WC gives substitutional antimony on the tin site in In2SSn (No. 122) (1 in every 8 substituted) (remark: doubtful: it includes the strain energy of another functional's geometry) an energy of substitution of 0.1 eV.
TASK predicts that an isolated sheet of ordered WSe0.5Te1.5 (No. 11) (2-layer-thick film) has a calculated E_gap of 1.2 eV.
HSE06 gives the (10-10) surface plane of GaYZn2 (No. 194) (7.4 Å slab) an E_vac − E_F of 2.9 eV.
HSE06 predicts that Ge4S3Se5Sn4 (No. 6) has a calculated largest eigenvalue gap in the neighborhood of the Fermi level of 1.250 eV and a calculated energy of the lowest unoccupied state relative to the highest occupied state of 1.250 eV.
HSE06 predicts that the (110) surface plane of AgMo5 (No. 12) (7.7 Å slab) has an electronic density of states near the Fermi level (within about 0.2 eV) of 0.639 states/eV per atom.
PBEsol gives O2Pr2Te (No. 139) a mean atomic volume of 20 Å^3/atom. As measured, it has a volume of 21.16 Å³/atom (diffraction).
r2SCAN gives substitutional tellurium on the arsenic site (site 6 of 6) in ordered GaP0.25As0.75 (No. 8) (1 in every 12 substituted) (remark: doubtful) an energy of substitution of 1.4 eV.
PET-OMat-S (machine-learned potential) predicts that CrMn2Ni5 (No. 139) has a formation energy of -0.1 eV/atom.
PET-OMAD-S (machine-learned potential) gives ordered Ti5Si0.5Ge0.5 (No. 12) a bulk elastic modulus of 111 GPa.
PET-OMat-S (machine-learned potential) predicts that Bi3PS3 (P21/m) has a Hill shear modulus of 14.46 GPa, an E_VRH of 36.18 GPa, a Poisson's ratio (Hill) of 0.251, a polycrystalline longitudinal sound velocity of 2.599 km s⁻¹, a speed of sound (shear waves, polycrystal) of 1.499 km s⁻¹ and an elastic-constant Debye temperature T_D of 163.6 K.
PBEsol predicts that CrV5 (No. 194) (remark: without LO-TO splitting) has a highest Γ-point phonon frequency of 433 cm⁻¹.
r2SCAN gives the (100) surface plane of AuCl4K5 (No. 12) (12.9 Å slab) a surface energy per unit area of 0.4 J m⁻².